Computed values

With a learned potential, at 300 K with vibrations, on a structure that the potential relaxed and DFT didn't, we obtain for Na$_4$MnZr$_2$Cl$_{12}$ (space group Cmmm) a volume at 300 K from a machine-learned potential including vibrational effects of 26.10 Å3/atom.
Calculations on LaWN3 (space group Pna21) (temperature: 300) with DFT (r2SCAN) yield a highest principal lattice thermal conductivity (LTC) at 300 K from an r2SCAN phonon BTE calculation of 5.92 W/m·K, an isotope-pure κ$_{ph}$ at T = 300 K, averaged over directions (BTE, r2SCAN) of 5.13 W/m·K, an average frequency-normalised phonon broadening at 300 K at the r2SCAN level of 1.9 %, a relative coherence contribution to the lattice thermal conductivity at 300 K (r2SCAN) of 10 %, a Γ$_{4ph}$/Γ$_{total}$ of heat-carrying phonons at 300 K (r2SCAN, BTE) of 5 % and a r2SCAN BTE mean free path Λ$_{50}$ at 50% thermal conductivity accumulation at 300 K of 12.3 nm.
Calculations on CuSbPoI$_2$ (space group P3m1) with HSE06 with spin-orbit coupling yield an α$_R$ (VBM, HSE06) of 3.59 eV Å, a HSE06 overall share of conduction-band-edge spins along a single axis of 50 %, a HSE06 lowest direct band gap minus fundamental band gap, both including spin–orbit coupling of 0.02 eV, a HSE06-calculated overall uniaxial share of spin polarisation at the valence band edge of 50 % and a valley splitting at the valence band maximum (HSE06) of 0.000 meV.
With vdW-DF-cx, we obtain for Ge$_2$As$_2$Te$_2$Se$_3$ (space group P$\bar{3}$m1) a mean atomic volume of 24.1 Å3/atom.
With r²SCAN+rVV10, we obtain for vacancy-ordered double perovskite Rb$_2$TeCl$_6$ (space group Fm$\bar{3}$m) a frequency of the highest optical mode at q = 0 neglecting LO–TO splitting of 297 cm^-1, a position of the strongest Raman peak between 120 and 400 cm⁻¹ of 141 cm^-1, a Raman efficiency of the most intense line between 120 and 400 cm⁻¹ of 1425.9 10⁻⁹ per cm and steradian, a combined scattering efficiency of all Raman peaks from 120 to 400 cm⁻¹ (longitudinal optical phonons omitted) of 2412.1 10⁻⁹ per cm and steradian and an area of the most intense Raman band in the 120–400 cm⁻¹ range as a percentage of the full-spectrum area of 58 %. Experiment gives Rb2TeCl6 (Fm-3m) a highest zone-centre phonon of 300 cm⁻¹ (powder, Raman).
Calculations on Ba$_2$PbO$_3$ (space group C2) with DFT (r2SCAN) yield a calculated E$_g$^dir of 2.54 eV.
With DFT (r2SCAN), we obtain for Ga$_2$(CN$_2$)$_3$ (space group R$\bar{3}$c) a ΔH$_f$ of -0.06 eV atom⁻¹.
Calculations on Cs$_2$RbCu$_3$P$_2$ (space group R$\bar{3}$m) with DFT (r2SCAN) yield a crystal density of 4.43 g/cm^3, an energy above the lowest-energy combination of other phases of 31 meV/atom and a crystal binding energy relative to isolated atoms of 2.93 eV atom⁻¹.
With rev-vdW-DF2, we obtain for RbNbOI4 (space group C2) a mean atomic volume of 33.7 Å3/atom.
With DFT (r2SCAN), we obtain for rutile MgF$_2$ a ΔH$_f$ of -3.83 eV atom⁻¹. In experiments on MgF2 (P42/mnm), the formation enthalpy is -1124.2 kJ/mol (298 K).
With r²SCAN+rVV10, we obtain for Na$_2$MgF$_4$ (space group Pbca) a mean atomic volume of 12.0 Å3/atom.
With DFT (r2SCAN), we obtain for Pd$_3$Bi (space group Pmma) a ΔH$_f$ of -0.24 eV atom⁻¹.
Calculations on AgAlSe$_2$ (space group P$\bar{4}$m2) with DFT (r2SCAN) yield a mean atomic volume of 24.6 Å3/atom. Measurements on AgAlSe2 (I-42d) find a volume of 23.83 Å³/atom (diffraction).
Calculations on Ti$_2$TaSi (space group I$\bar{4}$) with DFT (r2SCAN) yield a ΔH$_f$ of -0.55 eV atom⁻¹.
With Boltzmann equation in PET-OMat, on a structure that the potential relaxed and DFT didn't, we obtain for Nd$_2$Ge$_2$O$_7$ (space group P4$_1$2$_1$2) (temperature: 300) a wave-like tunneling fraction of κ$_L$ at 300 K from the Boltzmann transport equation with a machine learning potential of 15 %, a relative contribution of four-phonon processes to the scattering of heat-carrying modes at 300 K, from the Boltzmann transport equation with a machine-learned potential of 8 % and a Λ$_{50}$ at 300 K (phonon BTE, MLIP) of 25.3 nm.
Calculations on K3SbSe3S (space group R3c) with DFT (r2SCAN) yield a magnetization M of 0.00 μ_B/atom.
Calculations on NaAlI$_4$ (space group Pmn2$_1$) with r²SCAN+rVV10 (remark: without LO-TO splitting) yield a maximum zone-center phonon frequency (no LO-TO splitting) of 357 cm^-1.
Calculations on KInO2 (space group R-3m) with DFT (r2SCAN) yield a high-frequency dielectric constant of 3.60, a minimum optical vibrational frequency of 116 cm^-1, a highest Γ-point phonon frequency including LO–TO splitting of 523 cm^-1 and a total width of the hyperbolic bands of 114 cm^-1.
With r²SCAN+rVV10, we obtain for Mg$_2$TeI$_2$ (space group R$\bar{3}$m) a calculated bandgap of 2.14 eV.
Calculations on Zr4TcOs3 (space group P4/mmm) with DFT (r2SCAN) yield a crystal density of 12.22 g/cm^3, a crystal binding energy relative to isolated atoms of 7.26 eV atom⁻¹ and a total density of states (TDOS) at E$_F$ of 0.289 per eV per atom.
With DFT (r2SCAN), we obtain for RuZn (space group Pm$\bar{3}$m) a ΔH$_f$ of 0.09 eV atom⁻¹.
Calculations on Tl4BS3I (space group Cc) with DFT (r2SCAN) yield a crystal density of 6.23 g/cm^3, an energy above the lowest-energy combination of other phases of 49 meV/atom and a crystal binding energy relative to isolated atoms of 3.26 eV atom⁻¹.
With DFT (r2SCAN), we obtain for BaCu$_2$O$_2$ (space group I4$_1$/amd) an electron density-of-states effective mass of 0.412 m_0, a m*$_e$ along the lightest axis of 0.297 m_0, a maximum directional electron effective mass of 0.839 m_0, a CB to CB+1 separation ΔE at the CBM k-point of 0.75 eV, a hole density-of-states effective mass of 2.134 m_0 and an effective hole mass m$_h$* along the direction of smallest mass of 0.725 m_0.
Calculations on Cs4HgTeF4 (space group P3m1) with rev-vdW-DF2 yield a mean atomic volume of 29.3 Å3/atom.
Calculations on Al$_2$BP$_3$O$_{12}$ (space group C2) with DFT (r2SCAN) yield a high-frequency dielectric constant of 2.26, a lowest optical phonon frequency at Γ of 54 cm^-1 and a highest Γ-point phonon frequency including LO–TO splitting of 1248 cm^-1.
Calculations on NaNbO$_2$ (space group P6$_3$/mmc) with hybrid DFT (HSE06) yield a calculated E$_g$^dir of 2.41 eV.
With DFT (r2SCAN), we obtain for CaRhPdGe$_2$ (space group I$\bar{4}$m2) a solar absorption efficiency of a flat surface of 43 %, a plasmonic quality factor −ε$_1$/ε$_2$ at 633 nm of 0.30, an optical reflectance for 633 nm light of 53 %, a luminous transmittance in daylight (10 nm film) of 37 %, a ΔR between polarizations at 633 nm of 8 points and an ω$_p$,mid/ω$_p$,max (principal values) of 0.93.
With r²SCAN+rVV10, we obtain for CdSb (space group Pbca) an electron effective mass m* of 0.16 m_0. As measured, CdSb (Pbca) has an electron mass of 0.15 m_e (density-of-states).
With DFT (r2SCAN), we obtain for SrPtP (space group P63/mmc) a calculated bandgap of 0.00 eV.
With r²SCAN+rVV10, we obtain for Ca7Hg5O6Br12 (space group Pm) a ΔH$_f$ of -1.82 eV atom⁻¹.
With DFT (r2SCAN), we obtain for Sr$_2$Pb (space group Pnma) a ΔH$_f$ of -0.72 eV atom⁻¹.
With hybrid DFT (HSE06), we obtain for HgTh$_2$N$_2$Se$_2$ (space group P$\bar{4}$m2) a mean atomic volume of 22.4 Å3/atom.